{"formula": "Hf2Zr2CN3", "sg": "R-3m, No. 166", "case": "wavelength: 800, thickness: 10", "xc": "PBEsol", "b* value": 52, "CIE 1976 a,b chroma": 52, "solar absorptance of a flat surface [%]": 26, "light transmittance τ_v of a layer of thickness 10 nm under daylight illumination [%]": 73, "width of the hyperbolic energy window [eV]": 0.00, "reflectance contrast between polarisations at 800 nm [points]": 2}
{"formula": "ordered RbSb0.5P0.5", "sg": "P2_12_12_1, No. 19", "xc": "r²SCAN+rVV10", "mass per unit volume [g/cm³]": 3.76, "energy above the convex hull of competing phases [meV atom⁻¹]": 38, "cohesive energy per atom [eV/atom]": 2.53}
{"formula": "BaHo2O4", "sg": "Pnma", "case": "temperature: 300", "xc": "r²SCAN", "highest principal lattice thermal conductivity (LTC) at 300 K from an r2SCAN phonon BTE calculation [W/m-K]": 9.66, "r2SCAN-BTE orientationally averaged lattice thermal conductivity at 300 K in the isotopically pure limit [W/m-K]": 6.18, "τ_4ph⁻¹/τ_tot⁻¹ for heat-carrying modes (r2SCAN-BTE, T = 300 K) [%]": 4, "Λ_50 at 300 K (phonon BTE, r2SCAN) [nm]": 34.5, "κ_L along a at 300 K (BTE, r2SCAN) [W/m-K]": 4.89, "lattice thermal cond. κ_latt ∥ b (T = 300 K, r2SCAN, Boltzmann eq.) [W/m-K]": 9.66}
{"formula": "trigonal potassium fluorogermanate", "xc": "r²SCAN+rVV10", "mass per unit volume [g/cm³]": 3.61, "cohesive energy per atom [eV/atom]": 4.30, "observed": "density = 3.32 g/cm³"}
{"formula": "SrGe2P2", "sg": "P4_2mc, No. 105", "case": "temperature: 300", "xc": "Boltzmann equation in r²SCAN", "r2SCAN direction-averaged lattice thermal conductivity κ_L at 300 K [W/m-K]": 1.52, "worst-direction phonon thermal conductivity k_ph at 300 K (Boltzmann transport, r2SCAN) [W/m-K]": 1.48, "ratio of largest to smallest principal lattice thermal conductivity at 300 K from the phonon Boltzmann equation at the r²SCAN level": 1.04, "⟨Γ/ω⟩ (phonon BTE, r2SCAN, 300 K) [%]": 2.7, "Wigner coherence term as a fraction of the total lattice thermal conductivity at 300 K (r2SCAN, Boltzmann transport) [%]": 16}
{"formula": "KCl2F", "sg": "R3m, No. 160", "xc": "HSE06", "computed E_g [eV]": 4.3}
{"formula": "Sn2SbSF5", "sg": "Pm, No. 6", "xc": "r²SCAN with independent particles and HSE06's gap, at 589 nm", "birefringence at 589 nm (if below the direct band gap)": 0.337, "n at 589 nm (for ħω < direct E_g)": 2.10}
{"formula": "KPd3B", "sg": "P6/mmm, No. 191", "xc": "r²SCAN", "signed spin polarisation of the current (majority +, minority −) [%]": 0.0, "minimum plasma energy ħω_p over all directions [eV]": 3.83, "maximum plasma frequency over all directions [eV]": 4.62, "ρ_0λ [10⁻¹⁶ Ω m²]": 21.9, "ρλ figure of merit along the optimum axis [10⁻¹⁶ Ω m²]": 19.6, "ρ_0λ along the worst transport axis [10⁻¹⁶ Ω m²]": 23.4}
{"formula": "LiLaOTe", "sg": "P4/nmm, No. 129", "xc": "r²SCAN", "magnetization M [μB per atom]": 0.0}
{"formula": "half-Heusler TiIrSb", "sg": "F-43m, No. 216", "case": "element: Sb", "xc": "r²SCAN, harmonic", "r2SCAN rms vibrational amplitude of Sb per Cartesian direction at 298 K [Å]": 0.062}
{"formula": "PdBe4Zn", "sg": "F-43m, No. 216", "xc": "PBEsol", "lowest principal resistivity ρ_min at 300 K (phonon scattering only) [uOhm cm]": 11.82, "ratio of the largest to the smallest principal resistivity": 1.00, "phonon contribution to the electrical resistivity at 77 K (Ziman formula) [uOhm cm]": 1.05, "phonon-limited TCR at 300 K [% per K]": 0.459, "τ_Drude(300 K) [fs]": 22.0, "ħω_p (PBEsol) [eV]": 4.34}
{"formula": "NaFe2Al6Si3", "sg": "P6/mmm, No. 191", "xc": "PBE", "magnetization M [μB per atom]": 0.0}
{"formula": "neighborite (sodium magnesium trifluoride)", "xc": "r²SCAN", "high-frequency relative permittivity": 1.90, "minimum optical vibrational frequency [cm-1]": 100, "ω_max(Γ) with LO–TO splitting [cm-1]": 595, "1/ε_∞ − 1/ε_0": 0.378}
{"formula": "Hg2Mo2O7", "sg": "P-1, No. 2", "xc": "r²SCAN", "mean atomic volume [Å³ per atom]": 15}
{"formula": "KCu2S2", "sg": "Imm2", "xc": "rev-vdW-DF2", "enthalpy of formation [eV/atom]": -0.5}
{"formula": "Zn6SiO8", "sg": "Cm, No. 8", "xc": "HSE06", "magnetization M [μB per atom]": 0.0}
{"formula": "SrSnSeS", "sg": "P4mm, No. 99", "xc": "r²SCAN+rVV10", "mass per unit volume [g/cm³]": 4.74, "energy above the convex hull of competing phases [meV atom⁻¹]": 23, "cohesive energy per atom [eV/atom]": 4.24}
{"formula": "Fr2SiCl6", "sg": "Fm-3m", "xc": "LDA", "absorption length at 30.4 nm (TDDFT) [nm]": 211.1, "absorption length at 58.4 nm (TDDFT) [nm]": 12.8, "reflectivity at 30.4 nm (TDDFT) [%]": 0.26, "reflectivity at 58.4 nm (TDDFT) [%]": 8.9, "1/e absorption depth at 30.4 nm normalised to that at 58.4 nm": 16.4}
{"formula": "LuScW2N6", "sg": "Pc, No. 7", "case": "gap: HSE06, wavelength: 800, thickness: 500", "xc": "r²SCAN+rVV10", "computed Kane parameter E_p for the transition across the lowest direct bandgap [eV]": 0.50}
{"formula": "NaMgAl(CN2)F4", "sg": "Pnma, No. 62", "xc": "HSE06", "computed direct gap E_g^dir [eV]": 5.81}
{"formula": "HgCl2 (mercury dichloride)", "sg": "Pnma, No. 62", "xc": "r²SCAN+rVV10", "maximum zone-center phonon frequency without the nonanalytic correction [cm-1]": 373, "position of the strongest Raman peak between 120 and 400 cm⁻¹ [cm-1]": 304, "scattering efficiency S of the strongest band at Raman shifts from 120 to 400 cm⁻¹ [10⁻⁹ per cm and steradian]": 1185.0, "combined scattering efficiency of all Raman peaks from 120 to 400 cm⁻¹ (longitudinal optical phonons omitted) [10⁻⁹ per cm and steradian]": 1776.1, "Raman area ratio A_peak/A_total (strongest peak within 120–400 cm⁻¹ over full spectrum) [%]": 52}
{"formula": "moncheite (platinum ditelluride)", "xc": "r²SCAN+D4", "computed E_g [eV]": 0.0, "observed": "PtTe2 (1T monolayer, P-3m1): band gap = 0.51 eV (monolayer, film, scanning tunneling spectroscopy)"}
{"formula": "Li6CaPb2O6", "sg": "R-3, No. 148", "xc": "r²SCAN", "mean atomic volume [Å³ per atom]": 12}
{"formula": "Ba3AsN", "sg": "P6_3/m, No. 176", "xc": "HSE06", "computed E_g [eV]": 1.7}
{"formula": "BiCuO2", "sg": "P2_1/m, No. 11", "xc": "r²SCAN", "mean atomic volume [Å³ per atom]": 16}
{"formula": "NaHgIn2", "sg": "P4/mmm, No. 123", "xc": "r²SCAN", "mass per unit volume [g/cm³]": 7.70, "energy above the convex hull of competing phases [meV atom⁻¹]": 62, "cohesive energy per atom [eV/atom]": 1.74, "total DOS at the Fermi energy [per eV per atom]": 0.40}
{"formula": "LiCa2C3H", "sg": "P4/mbm, No. 127", "xc": "the Wannier-Mott model (on r²SCAN's masses and permittivity)", "Wannier-Mott exciton radius [Å]": 13.0, "Wannier–Mott exciton Rydberg energy Ry* [eV]": 0.089}
{"formula": "(H3O)MgF3", "sg": "R3, No. 146", "xc": "PBEsol, for one domain at 0 K", "absolute c-axis piezoelectric strain coefficient d_33 [pC/N]": 2.5}
{"formula": "K2TlAsS3", "sg": "P2_13, No. 198", "xc": "G0W0 with spin-orbit coupling", "computed E_g [eV]": 3.6}
{"formula": "ordered Sr0.5Ca0.5Au", "sg": "Fm-3m, No. 225", "xc": "r²SCAN, from the optical spectrum", "Drude plasma frequency [eV]": 6.12}
{"formula": "Rb2PdI2Br4", "sg": "I4/mmm, No. 139", "xc": "r²SCAN+rVV10", "mass per unit volume [g/cm³]": 4.70, "energy above the convex hull of competing phases [meV atom⁻¹]": 6, "cohesive energy per atom [eV/atom]": 2.72}
{"formula": "delta-niobium dihydride", "xc": "PBEsol, Reuss's bound at 300 K", "bulk modulus in the Reuss approximation at 300 K calculated with the PBEsol functional [GPa]": 175}